Benchmark for C5H4Br2S4 (P21/c)

### Volume
| source | value | notes |
|---|---|---|
| lab | 17.46 Å³/atom | 294 K, diffraction |
| r2SCAN+rVV10 | 16.41 Å³/atom | calculated |